DFT-LDA gives In2Ga2AlAs5 (space group Cm) a ΔE_f of -0.3 eV per atom.
HSE06@PBE gives the (11-20) surface of LaYO3 (space group P3m1) (7.6 Å film) an ionization energy of 5.4 eV.
PBE+D3(BJ) gives a free-standing 2D crystal of orthorhombic ordered W₀.₅Mo₀.₅Se₂ (space group Pmmn) (3-layer stack) an average nearest-neighbor distance ⟨d_NN⟩ of 2.532 Å, a distance between the outermost atomic planes of 16.16 Å and an average layer spacing d_avg of 6.398 Å.
PET-MAD-S 1.6 (machine-learned potential) predicts that rock-salt SnSe (space group Fm3̄m) has an atomic volume of 27 A^3/atom. In the lab, it shows a volume of 27.27 Å³/atom (diffraction).
DFT (PBE) predicts that a neutral Mo-on-S antisite (next to 2 Mo and 1 W) in a sheet of W2MoS6 (27-atom cell) (remark: doubtful) has an ionization energy of 5.1 eV.
LAK predicts that the (1 0 0) surface of α-PbO2-type SnO₂ (9.5 Å thick film) has an electron affinity of 6.6 eV. In the lab, SnO2 (P42/mnm) shows an electron affinity of 4.9 eV.
PBE0@PBE predicts that SnGeO4 (space group Cmmm) has a computed largest E_g near the Fermi energy of 3.506 eV and a computed energy of the lowest unoccupied state relative to the highest occupied state of 3.506 eV.
DFT (PBEsol) gives the (0 0 1) surface of monoclinic HfO₂ (5.2 Å thick film) (remark: doubtful: the cells may differ in a second way, such as a distortion that only some of them made, so their differences needn't come from the stated change) an electron affinity of 2.9 eV. When HfO2 (phase not stated) is measured, the electron affinity is 2.7 eV.